DFT results

Calculations on hcp Co [P63/mmc] with r2SCAN+D3 yield a lattice constant a of 2.461 Å and a lattice constant c of 3.998 Å. As measured, Co (P63/mmc) has a = 2.507, c = 4.069 Å (X-ray diffraction). Calculations on Heusler Co2MnSi with BEEF-vdW yield a lattice constant a of 5.644 Å. Measurements on it find a = 5.64 Å (L2_1 Heusler, powder X-ray diffraction). With OFR2, we obtain for AuTeI [P21/c] a lattice constant a of 7.337 Å, a lattice constant b of 7.723 Å, a lattice constant c of 7.282 Å and a cell angle β of 105.60 degrees. When it is measured, a = 7.313, b = 7.624, c = 7.255 Å (crystal structure determination, on the paper's own axes). Calculations on cadmium dichloride [R-3m, no. 166] with DFT (PBE) yield a lattice constant a of 3.908 Å and a lattice constant c of 20.217 Å. As measured, it has a = 3.846, c = 17.479 Å. With RPBE, we obtain for tetragonal sodium tetrathiophosphate a lattice constant a of 7.174 Å and a lattice constant c of 7.330 Å. Experiment gives it a = 6.954, c = 7.088 Å (298 K, powder XRD). Calculations on forsterite (dimagnesium silicate) [Pnma, no. 62] with PBE+D3 yield a lattice constant a of 10.198 Å, a lattice constant b of 5.988 Å and a lattice constant c of 4.769 Å. Measurements on it find a = 10.205, b = 5.984, c = 4.754 Å (295 K, diffraction, on the paper's own axes). With optB86b-vdW, we obtain for Co2MnGe [Fm-3m, no. 225] a lattice constant a of 5.689 Å. Experimentally, Co2MnGe (Fm-3m) has a = 5.743 Å (L21, 298 K). With r2SCANh, we obtain for uranium trisilicide [Pm-3m, no. 221] a lattice constant a of 4.025 Å. In the lab, it shows a = 4.04 Å (Cu3Au type). With r2SCAN meta-GGA, we obtain for L21 Pd2TiIn a lattice constant a of 6.404 Å. Experiment gives it a = 6.365 Å. With optB86b-vdW, we obtain for perovskite potassium trifluoromagnesate [Pm-3m, no. 221] a lattice constant a of 4.006 Å. As measured, it has a = 3.973 Å (perovskite, pseudocubic one-formula cell). With DFT (PBEsol), we obtain for h-yttrium manganate [P6_3cm, no. 185] a lattice constant a of 6.055 Å and a lattice constant c of 11.413 Å. In experiments on YMnO3 (P63cm), a = 6.147, c = 11.437 Å (hexagonal ferroelectric, single crystal, 300 K, single-crystal X-ray diffraction). Calculations on Tl3AsSe3 [R3m] with rVV10 yield a lattice constant a of 10.090 Å and a lattice constant c of 7.210 Å. As measured, it has a = 9.87, c = 7.094 Å (single crystal). Calculations on Cu2CdSiS4 [Pmn2_1, no. 31] with vdW-DF-cx yield a lattice constant a of 7.581 Å, a lattice constant b of 6.408 Å and a lattice constant c of 6.226 Å. In the lab, it shows a = 7.6, b = 6.48, c = 6.25 Å (diffraction, on the paper's own axes). Calculations on rock-salt lead monotelluride with SCAN yield a lattice constant a of 6.494 Å. When PbTe (Fm-3m) is measured, a = 6.5 Å (cubic). With HSE06+D3, we obtain for GaNb4S8 [F-43m] a lattice constant a of 9.827 Å. In the lab, GaNb4S8 (F-43m) shows a = 9.985 Å (293 K, diffraction). With DFT (PBE), we obtain for ZnMn2O4 [I41/amd] a lattice constant a of 5.732 Å and a lattice constant c of 9.456 Å. When it is measured, a = 5.74, c = 9.15 Å (hetaerolite). Calculations on Ga2Sn2S5 [Pna2_1, no. 33] with DFT (PBE) yield a lattice constant a of 12.728 Å, a lattice constant b of 6.408 Å and a lattice constant c of 11.031 Å. Experimentally, it has a = 12.41, b = 6.22, c = 10.88 Å (diffraction, on the paper's own axes). Calculations on chromic fluoride [R-3c, no. 167] with r2SCAN-L yield a lattice constant a of 4.970 Å and a lattice constant c of 13.254 Å. When CrF3 (R-3c) is measured, a = 4.98, c = 13.22 Å (trigonal). With optB88-vdW, we obtain for α-CdSO4 [Pmn21] a lattice constant a of 6.587 Å, a lattice constant b of 4.730 Å and a lattice constant c of 4.773 Å. Experiment gives it a = 6.558, b = 4.698, c = 4.719 Å (diffraction, on the paper's own axes). Calculations on iron(II) orthogermanate [Fd-3m, no. 227] with rev-vdW-DF2 yield a lattice constant a of 8.399 Å. Experiment gives it a = 8.411 Å (spinel). Calculations on Ba2YCu4O8 [Cmmm] with rVV10 yield a lattice constant a of 3.929 Å, a lattice constant b of 27.439 Å and a lattice constant c of 3.879 Å. Experimentally, Ba2YCu4O8 (Cmmm) has a = 3.869 Å (powder XRD, on the paper's own axes). With r2SCAN meta-GGA, we obtain for BaHgS2 [Pmc2_1, no. 26] a lattice constant a of 4.265 Å, a lattice constant b of 14.508 Å and a lattice constant c of 7.418 Å. In experiments on BaHgS2 (Pmc21), a = 4.217, b = 14.409, c = 7.335 Å (296 K, diffraction, on the paper's own axes). With rev-vdW-DF2, we obtain for carlinite (dithallium sulfide) a lattice constant a of 12.386 Å and a lattice constant c of 18.264 Å. Experiment gives it a = 12.12, c = 18.175 Å (X-ray diffraction). With RPBE, we obtain for cubanite (CuFe2S3) [Pnma, no. 62] a lattice constant a of 6.334 Å, a lattice constant b of 11.137 Å and a lattice constant c of 6.472 Å. As measured, it has a = 6.234, b = 11.12, c = 6.468 Å (X-ray focusing powder camera, on the paper's own axes). With HSE06 hybrid DFT, we obtain for dysprosium ferrite [Pnma, no. 62] a lattice constant a of 5.582 Å, a lattice constant b of 7.606 Å and a lattice constant c of 5.268 Å. In the lab, it shows a = 5.596, b = 7.629, c = 5.301 Å (293 K, diffraction, on the paper's own axes). With revTPSS, we obtain for CaB4O7 [P21/c] a lattice constant a of 7.892 Å, a lattice constant b of 9.909 Å, a lattice constant c of 14.458 Å and a cell angle β of 121.16 degrees. Calculations on monoclinic chromous sulfide with PBE0 yield a lattice constant a of 3.941 Å, a lattice constant b of 5.895 Å, a lattice constant c of 6.197 Å and a cell angle β of 104.02 degrees. Calculations on marcasite iron ditelluride with AM05 yield a lattice constant a of 5.162 Å, a lattice constant b of 6.148 Å and a lattice constant c of 3.830 Å. When it is measured, a = 5.29, b = 6.27, c = 3.86 Å (on the paper's own axes). With r2SCAN-L, we obtain for NaAsS2 [P2_1/c, no. 14] a lattice constant a of 5.819 Å, a lattice constant b of 11.511 Å, a lattice constant c of 5.600 Å and a cell angle β of 89.86 degrees. With PBE0, we obtain for LuAg2 [I4/mmm, no. 139] a lattice constant a of 3.652 Å and a lattice constant c of 9.267 Å. Experiment gives it a = 3.628, c = 9.113 Å (MoSi2 type). Calculations on tungsten(VI) oxytetrafluoride [P-1, no. 2] with DFT (PBE) (remark: it relaxed far from the starting structure) yield a lattice constant a of 5.927 Å, a lattice constant b of 9.308 Å, a lattice constant c of 9.388 Å, a cell angle α of 110.55 degrees, a cell angle β of 90.81 degrees and a cell angle γ of 90.56 degrees. Calculations on LaVO4 [P21/c] with B3LYP yield a lattice constant a of 6.800 Å, a lattice constant b of 7.358 Å, a lattice constant c of 8.487 Å and a cell angle β of 125.67 degrees. As measured, it has b = 7.281, c = 6.722 Å (monoclinic (monazite type), powder, P21/n setting, XRD reference data, on the paper's own axes).